Simulation summary

ordered AlP0.4As0.6 (space group I-4m2), +1% biaxial strain in the (110) plane by PBEsol (remark: without LO-TO splitting) -> highest zone-center phonon 437 cm-1
Sr4NiPtCu2P4 (space group Imm2), +2% biaxial strain in the (001) plane, other dimensions held by PBEsol (remark: without LO-TO splitting) -> highest zone-center phonon 316 cm-1
Sc2HfP2 (space group Immm) by MACE-MPA-0 (machine-learned potential) (remark: without LO-TO splitting) -> highest zone-center phonon 364 cm-1
InSb (indium(III) antimonide) (space group Cmcm) by r2SCAN (remark: doubtful: the k-mesh, or the interpolation on it, may be too coarse; without LO-TO splitting) -> highest zone-center phonon 160 cm-1 [experiment: InSb (zinc blende, F-43m): highest zone-centre phonon 180 cm⁻¹ (Raman spectroscopy)]
AgInSb (space group Fmmm) by r2SCAN (remark: doubtful: it relaxed to a cell whose proportions differ from the given one's by over 8%; without LO-TO splitting) -> highest zone-center phonon 132 cm-1
BaCaMg (space group I4mm) by r2SCAN (remark: without LO-TO splitting) -> highest zone-center phonon 182 cm-1
Mg2Pd3Zn (space group P4/mmm) by SevenNet-0 (machine-learned potential) (remark: doubtful: it relaxed to a cell whose proportions differ from the given one's by over 8%; without LO-TO splitting) -> highest zone-center phonon 273 cm-1
Ag2Cu2TiS4 (space group I-42m) by HISS (remark: without LO-TO splitting) -> highest zone-center phonon 439 cm-1
YIn3GaN5 (space group R3m) by r2SCAN (remark: without LO-TO splitting) -> highest zone-center phonon 669 cm-1
C40 tantalum digermanide, +1.5% shear strain between [0001] and [1-100] by r2SCAN (remark: without LO-TO splitting) -> highest zone-center phonon 250 cm-1
Sr4Ir2Pt2C3N (space group Fmmm) by PET-OMat-S (machine-learned potential) (remark: without LO-TO splitting) -> highest zone-center phonon 904 cm-1
RuPt2Al4 (space group R-3m) by HSE06 (remark: without LO-TO splitting) -> highest zone-center phonon 363 cm-1
C3S2 (carbon subsulfide) (space group Cmce), at 2 GPa by optPBE-vdW (remark: without LO-TO splitting) -> highest zone-center phonon 2139 cm-1
LuSbTe (space group I4/mmm) by HSE06 (remark: without LO-TO splitting) -> highest zone-center phonon 132 cm-1
ordered PbSnSeTe0.5S0.5 (space group Cm) by r2SCAN (remark: without LO-TO splitting) -> highest zone-center phonon 179 cm-1
Ta2TiCo9 (space group P-3m1), -1.5% biaxial strain in the (0001) plane by PBEsol (remark: without LO-TO splitting) -> highest zone-center phonon 316 cm-1